La3Ni4Si4 (Immm): theory against experiment

### Band gap
| source | value | notes |
|---|---|---|
| PBEsol | 0.00 eV | calculated |
| r2SCAN | 0.00 eV | calculated |
| PBE | 0.00 eV | calculated |
| LDA | 0.00 eV | calculated |
| lab | 0 eV | a metal, no gap |

### Superconducting temperature
| source | value | notes |
|---|---|---|
| r²SCAN, by McMillan's formula | 2.8 K | calculated |
| r2SCAN | 2.5 K | calculated |
| r²SCAN, by Allen and Dynes formula | 2.9 K | calculated |
| lab | 1 K | - |